Crystal; Space group; Case; Theory; Remark; Result; experiment
Al1 O3 Si1; P-31m, No. 162; -; RPA@r2SCAN; -; energy of formation -3.01 eV/atom; -
Mg2Rh3In; Cmmm; neutral In vacancy, 54-atom cell, from the pure elements; OFR2; doubtful: it includes the strain energy of another functional's geometry; defect formation energy 4.04 eV; -
(100)-oriented Bi2 Hg1 Sn2 surface; P-1, No. 2; 8.8 Å thick film; PBEsol; -; "mean distance to the nearest neighbour 3.073 Å; distance between the film's outermost nuclei 7.581 Å; shortest distance between two atoms 3.027 Å"; -
Be1 Cd4 Te5; I-4, No. 82; Tl incorporated on the Cd sublattice (Tl_Cd), 1 of 12 replaced; PBEsol; doubtful: the moment doesn't fit the electron count, so bands are partly filled on this k-mesh; "net spin moment of the cell 0.566 μB; largest spin moment on one atom 0.092 μB"; -
Al3 Co4 Ti2; P-3m1, No. 164; -; r2SCAN; -; "lattice constant a 4.156 Å; lattice constant c 7.695 Å"; -
SeO2; P212121; P substituting for O (1-fold site), 1 in 16; PBEsol+D3(BJ); -; "net spin moment of the cell 1 μB; largest spin moment on one atom 0.684 μB"; -
F3 Mo1 Na3 O3; R3, No. 146; -; r2SCAN; -; "lattice constant a 5.591 Å; lattice constant c 14.54 Å"; a = 5.631, c = 14.546 Å (diffraction)
Au3 Fr1 Se2; P-3m1, No. 164; S incorporated on the Se sublattice (S_Se), 1 of 12 replaced; PET-MAD-S 1.6+D3(BJ) (machine-learned potential); doubtful: it relaxed to a cell whose proportions differ from the given one's by over 8%; substitution energy -0.25 eV; -
alpha-Sr2VO4; -; Gd incorporated on the vanadium sublattice (Gd_V), 1 of 5 replaced; BEEF-vdW; doubtful: it includes the strain energy of another functional's geometry; substitution energy -0.44 eV; -
Ta1 W7; Pm-3, No. 200; -; HSE06; -; bulk modulus 307 GPa; -
B2 Co1 Fe1 La1; I-4m2, No. 119; -; r2SCAN+rVV10; doubtful: the average over energy may be far from the value at the Fermi level itself, and can even change the other way; density of states within about 0.4 eV of the Fermi level 0.548 states/eV per atom; -
(100)-oriented Ag1 B1 S2 surface; P2_1, No. 4; 13.0 Å thick film; r2SCAN; doubtful: this method may have relaxed the cell to another structure than the given one; surface energy 0.15 J/m2; -
(11-20)-oriented Bi1 K1 S1 Te1 surface; R3m, No. 160; 8.6 Å thick film; HSE06; -; surface energy 0.22 J/m2; -
Fe4 Ir5 V4; I4/m, No. 87; -; r2SCAN; -; energy of formation -0.14 eV/atom; -
tetragonal SrHfO3; I4/mcm; -; PBEsol; -; "lattice constant a 5.715 Å; lattice constant c 8.270 Å"; -
Al1 Au2 Ba1 Ga1; P4/nmm, No. 129; -; HSE06; -; calculated band gap 0.00 eV; -